Computed values

Sr₂BeP₂ (Cmc2₁)
functional: PBEsol
remark: without LO-TO splitting
highest Γ-point phonon frequency: 565 1/cm

PbO₂ (Pnma)
functional: PBEsol
remark: without LO-TO splitting
highest Γ-point phonon frequency: 534 1/cm
lab value: PbO2 (P42/mnm): highest zone-centre phonon 653 cm⁻¹ (Raman)

δ-GaSe (P63mc), +1% uniaxial strain along [1-100]
functional: PET-OMat-S+D3(BJ) (machine-learned potential)
remark: without LO-TO splitting
highest Γ-point phonon frequency: 298 1/cm
lab value: unstrained GaSe (ε, P-6m2): highest zone-centre phonon 308 cm⁻¹ (298 K, A1' mode, Raman)

NiSi (Pmmn), applied [010]–[100] shear of +4.5%
functional: PET-MAD-S 1.6 (machine-learned potential)
remark: without LO-TO splitting
highest Γ-point phonon frequency: 428 1/cm
lab value: NiSi (Pnma): highest zone-centre phonon 398 cm⁻¹ (film, Raman scattering at room temperature)

I₂Br (C2)
functional: vdW-DF-C09
remark: without LO-TO splitting
highest Γ-point phonon frequency: 171 1/cm

Rh₆ZnGaSn₄ (P6/mmm)
functional: PBEsol
remark: without LO-TO splitting
highest Γ-point phonon frequency: 301 1/cm

MoPt₂ (Immm), uniaxial strain ε = -1% along [100]
functional: PBEsol
remark: without LO-TO splitting
highest Γ-point phonon frequency: 187 1/cm

MgPb₃SnS₅ (R3m), -3.6% [0001] uniaxial strain, lateral dimensions fixed
functional: r2SCAN
remark: without LO-TO splitting
highest Γ-point phonon frequency: 288 1/cm

InAl₃P₃As (Pm), cell parameters taken from GaAl₃P₃As
functional: PBEsol
remark: without LO-TO splitting
highest Γ-point phonon frequency: 468 1/cm

Cs₂SnBrCl₃I₂ (Fmm2), (100) biaxial strain, ε = +1%
functional: PBEsol
remark: without LO-TO splitting
highest Γ-point phonon frequency: 272 1/cm

In₃BN₂SbP (Cm)
functional: PBEsol
remark: without LO-TO splitting
highest Γ-point phonon frequency: 841 1/cm

BaSeSO₆ (R3)
functional: PET-OMAD-S+D3(BJ) (machine-learned potential)
remark: without LO-TO splitting
highest Γ-point phonon frequency: 1224 1/cm

HfNi₅ (Cmmm), biaxially strained by +3% in the (100) plane, cell otherwise fixed
functional: PET-OMAD-S (machine-learned potential)
remark: without LO-TO splitting
highest Γ-point phonon frequency: 236 1/cm

GdSnAl₃ (I4mm)
functional: HSE03
remark: without LO-TO splitting
highest Γ-point phonon frequency: 342 1/cm

ScGeSe₃ (Cmc2₁), (010) biaxial strain, ε = +1%
functional: rVV10
remark: without LO-TO splitting
highest Γ-point phonon frequency: 253 1/cm

WVS₂Se₂ (P-6m2)
functional: r²SCAN+D3(BJ)
remark: without LO-TO splitting
highest Γ-point phonon frequency: 429 1/cm

Cd₂Mg₂SSe₃ (P3m1)
functional: PET-OMAD-S (machine-learned potential)
remark: without LO-TO splitting
highest Γ-point phonon frequency: 343 1/cm

Au₃TaS₃Te (R3m)
functional: PET-MAD-S 1.6 (machine-learned potential)
remark: without LO-TO splitting
highest Γ-point phonon frequency: 394 1/cm

naquite (FeSi)
functional: PBEsol
remark: without LO-TO splitting
highest Γ-point phonon frequency: 480 1/cm
lab value: highest zone-centre phonon 454 cm⁻¹ (cubic B20, single crystal, 4 K, far-infrared reflectivity)

LiScPtSn (F-43m)
functional: PBEsol
remark: without LO-TO splitting
highest Γ-point phonon frequency: 371 1/cm

Sr2CrWO6 (I4/m)
functional: PBEsol
remark: without LO-TO splitting
highest Γ-point phonon frequency: 809 1/cm

HgZnCdSe3 (Cc), -2% uniaxial strain along [010]
functional: PET-OMat-S (machine-learned potential)
remark: without LO-TO splitting
highest Γ-point phonon frequency: 198 1/cm

In3GaP4 (Amm2)
functional: r2SCAN
remark: without LO-TO splitting
highest Γ-point phonon frequency: 346 1/cm

SrCuAs (P6₃/mmc)
functional: HISS
remark: without LO-TO splitting
highest Γ-point phonon frequency: 199 1/cm